## hcp Ru (P63/mmc), +2.25% biaxial strain in the (0001) plane, other dimensions held
optB86b-vdW results
remark: without LO-TO splitting
maximum zone-center phonon frequency (no LO-TO splitting): 245 cm⁻¹

## rutile (TiO2), +2.25% (001) biaxial strain, out-of-plane dimension fixed
PBE0 results
calculated Eg (direct): 4.019 eV
measured: unstrained TiO2 (rutile, P42/mnm): smallest direct gap = 3.2 eV

## Sn3Si4C5Ge2 (Cm)
r2SCAN results
heat of formation: 0.38 eV atom⁻¹

## cubic PbBaO3
PBEsol results
remark: doubtful
DOS near EF (about ±0.2 eV): 0.123 states/eV per atom

## Cd2SSe (I212121)
HSE06@PBE results
calculated Eg (direct): 1.577 eV

## TiSi3C4 (Cm)
r2SCAN results
DOS near EF (about ±0.2 eV): 0.182 states/eV per atom

## C15 V2Zr (Fd-3m), -0.5% biaxial strain parallel to (110)
PBEsol results
calculated band gap: 0.00 eV
measured: unstrained V2Zr (Fd-3m): band gap = 0 eV (a metal, no gap)

## Al3Zr3C5 (P63/mmc), uniaxial strain ε = +1% along [0001]
PBEsol results
average volume per atom: 12.1 A^3/atom

## MoWO6 (P4/nmm), -1% biaxial strain parallel to (001)
r2SCAN results
strain energy per atom: 3.711 meV/atom
average of the two in-plane principal stresses (tension taken as positive): -4.053 GPa

## MnPbCl6 (Pmma)
r2SCAN results
remark: doubtful: it includes the strain energy of another functional's geometry
heat of formation: -1.03 eV atom⁻¹

## ZrGeO4 (Cmmm)
LDA results
calculated Eg (direct): 1.282 eV

## HgCa2Sb (Fm-3m)
LDA results
remark: without LO-TO splitting
maximum zone-center phonon frequency (no LO-TO splitting): 190 cm⁻¹

## NbPbO3 (Pm-3m)
PBE results
DOS near EF (about ±0.2 eV): 0.407 states/eV per atom

## B2 CoAl (Pm-3m), on the lattice of CoFe
EAM (force field) results
GH: 70.92 GPa
Young's modulus E in the Hill approximation: 195.4 GPa
elastic stiffness constant C11: 299.3 GPa
elastic stiffness constant C12: 249.9 GPa
elastic stiffness constant C44: 138.7 GPa
Poisson's ratio (Voigt–Reuss–Hill average): 0.378
measured: unstrained CoAl (B2, Pm-3m): Young's modulus = 294 GPa

## half-Heusler SnNiTi, +0.75% biaxial strain parallel to (001)
rev-vdW-DF2 results
lowest zone-center optical phonon frequency (negative if imaginary): 209.5 cm⁻¹

## CoSe (P63/mmc), at 6 gigapascals
PET-OMat-S (machine-learned potential) results
average volume per atom: 14.0 A^3/atom
measured: CoSe (P63/mmc) at ambient pressure: volume = 15.12 Å³/atom (diffraction)

## WTi3O8 (P2/m), at 5 GPa
PBEsol results
a-axis length: 4.644 angstrom
b: 2.888 angstrom
lattice constant c: 9.262 angstrom
density: 6.088 g/cc
average nearest-neighbour interatomic distance: 1.929 angstrom
minimum first-shell distance around Ti: 1.899 angstrom

## Sn2VS6 (P-3m1), at 3 gigapascals
rev-vdW-DF2 results
remark: doubtful: the average over energy may be far from the value at the Fermi level itself, and can even change the other way
DOS near EF (about ±0.2 eV): 0.300 states/eV per atom

## α-Fe
revPBE results
elastic stiffness constant C12: 133.9 GPa
elastic stiffness constant C44: 81.81 GPa
largest atomic spin magnetic moment: 2.256 Bohr magnetons
Poisson's ratio (Voigt–Reuss–Hill average): 0.318
longitudinal acoustic velocity (polycrystalline average): 5.807 km s⁻¹
polycrystalline shear wave velocity: 3.001 km s⁻¹
measured: C12 = 141 GPa (α, bcc, single crystal, 298 K), C44 = 116 GPa (α, 298 K), ordered moment = 2.2 μB (for Fe, neutron scattering), Poisson's ratio = 0.28 (α, 293 K), longitudinal speed of sound = 5.85 km/s (plate (bulk) velocity), transverse speed of sound = 3.23 km/s (polycrystal, 293 K)

## ZrGe3O8 (P-4m2)
rigid-ion Morse (force field) results
average volume per atom: 11.3 A^3/atom

## Pt3BaO6 (Cmmm)
LAK results
remark: doubtful: it includes the strain energy of another functional's geometry
heat of formation: -1.16 eV atom⁻¹

## Zn7S4Se3 (R3m)
HSE06 results
calculated band gap: 2.61 eV

## TaScSe2Te2 (P3m1), uniaxial strain ε = -2% along [11-20]
PBE+D3(BJ) results
a-axis length: 3.567 angstrom
lattice constant c: 13.56 angstrom
density: 7.212 g/cc
average nearest-neighbour interatomic distance: 2.691 angstrom
minimum first-shell distance around Sc: 2.566 angstrom
maximum first-shell bond length around scandium: 2.570 angstrom

## VPBr, nanosheet, in-plane εxx = εyy = -1%
PBEsol results
remark: doubtful
total magnetic moment per atom: 0.13 μ_B/atom